[r2SCAN+SOC] rhombohedral Bi₂PbHfO₆ [R3̄], at 3 gigapascals (remark: doubtful): directional harmonic mean hole mass ⟨1/m_h*⟩⁻¹ = 1.614 m0
[r2SCAN] tetragonal NaAgHgTe₂ [P4̄m2] (remark: doubtful: it includes the strain energy of another functional's geometry): formation energy = -0.38 eV/atom
[PBE] monoclinic In₃Cu₅O₄ [C2/m]: volume per atom = 17.1 Å3/atom
[r2SCAN] L10 AuCu [P4/mmm], -0.5% biaxial strain parallel to (001) (remark: doubtful): average v_F = 10.09 10⁵ m/s, strain energy = 0.311 meV per atom
[GW (G0W0@PBE)] orthorhombic ordered Sn₀.₅Ge₀.₅O₂ [Cmmm]: computed energy band gap = 2.64 eV
[PBEsol] SnO2, sheet, +1% uniaxial strain in its plane, at right angles to a shortest lattice vector: ionisation energy = 8.37 eV
[PBE] monoclinic GeSi₁₁ [Cm]: formation energy = 0.01 eV/atom
[PBE] orthorhombic FePtNi₂ [Pmmm]: lattice parameter along the a axis = 2.642 Å, b-axis lattice constant = 3.565 Å, c = 5.304 Å, crystal density = 12.24 g/cm3, nearest-neighbor distance averaged over all atoms = 2.536 Å
[SevenNet-l3i5 (machine-learned potential)] Ti2HfCN2 [P3m1], -1% biaxial strain in the (0001) plane: volume per atom = 10.5 Å3/atom
[GLLB-SC] cubic CaTiO₃ (calcium titanate) [Pm3̄m], same cell size and shape as PbTiO₃: computed energy band gap = 3.84 eV [experimental value: unstrained CaTiO3 (Pnma): band gap 3.5 eV (powder)]
[PBE+U] AgNiSiO4 [P212121]: largest single-site spin moment (m_max) = 1.830 μB
[HSE06@PBE] monoclinic Ga₃AlB₂N₆ [Cm], at 2.5 gigapascals: computed energy band gap = 2.94 eV
[PBE] triclinic Na₄TeO₅ [P1̄], -1.2% biaxial strain parallel to (100): m_e* = 0.44 m0
[r2SCAN] orthorhombic ordered TiSi₀.₅Ge₀.₅ [Immm]: volume per atom = 15.2 Å3/atom
[r2SCAN] hexagonal LaPd₂In [P6₃/mmc] (remark: doubtful: the average over energy may be far from the value at the Fermi level itself, and can even change the other way): DOS near E_F (about ±0.2 eV) = 0.513 states/eV per atom
[PBE] rhombohedral InScO₃ [R32]: crystal density = 5.457 g/cm3, nearest-neighbor distance averaged over all atoms = 2.118 Å, lattice parameter along the a axis = 5.465 Å, c = 14.66 Å, average Sc-site bond length (6 nearest neighbors) = 2.152 Å
[PBE+SOC] tetragonal TiSeN₂S [I4̄m2]: computed energy band gap = 0.00 eV
[PBEsol] delta-CsPbI3 [Pnma]: longest I bond length in the first coordination shell = 3.338 Å
[LDA] trigonal LaTiO₃ (lanthanum titanium trioxide) [P3m1]: net magnetic moment μ = 0.17 μ_B/atom [experimental value: LaTiO3 (phase not stated): saturation moment per atom 0.0014 μB (polycrystal, 4.2 K, weak ferromagnet, approximate value)]
[PBEsol] orthorhombic FePt₂Mn [Pmmm]: net magnetic moment μ = 0.00 μ_B/atom
[PBEsol] Y2AgO4 [I4/mmm] (remark: doubtful): DOS near E_F (about ±0.2 eV) = 0.074 states/eV per atom
[HSE06@PBE] orthorhombic Sr₂HfPbO₆ [Pmm2]: computed minimum direct energy gap = 2.805 eV
[PET-OMAD-S (machine-learned potential)] trigonal NbMoN₂ [P3̄m1]: formation energy = -0.81 eV/atom
[optB88-vdW] tetragonal zirconia, +2.4% biaxial strain parallel to (001): volume per atom = 12.0 Å3/atom [experimental value: unstrained ZrO2 (P42/nmc): volume 11.13 Å³/atom (diffraction)]
[PBE] tetragonal Ba₂HfZrO₆ [P4/mmm]: formation energy = -3.34 eV/atom
[PBEsol] orthorhombic FeBiCl [Pmn2₁]: volume per atom = 20.9 Å3/atom
[PBE+D3(BJ)] rhombohedral ordered GaSe₀.₅S₀.₅ [R3m]: volume per atom = 22.8 Å3/atom
[PBEsol] tetragonal GeAs₂S₂Te₂ [I4̄m2]: volume per atom = 23.9 Å3/atom
[PBEsol] orthorhombic MnCoPtNi [Imma]: DOS near E_F (about ±0.2 eV) = 1.216 states/eV per atom, largest single-site spin moment (m_max) = 3.006 μB
[PBEsol] orthorhombic MgZn₅O₆ [C222], ε_[001] = +1.5%, uniaxial: volume per atom = 11.9 Å3/atom
[PBE] monoclinic Cd₆Hg₂MgZnTe₁₀ [Pm], +1% biaxial strain parallel to (001): volume per atom = 35.9 Å3/atom
[PBE0] 2H-lead iodide [P3̄m1], -1.5% biaxial strain parallel to (0001): computed energy band gap = 3.52 eV [experimental value: unstrained PbI2 (P-3m1): band gap 2.32 eV (298 K, direct)]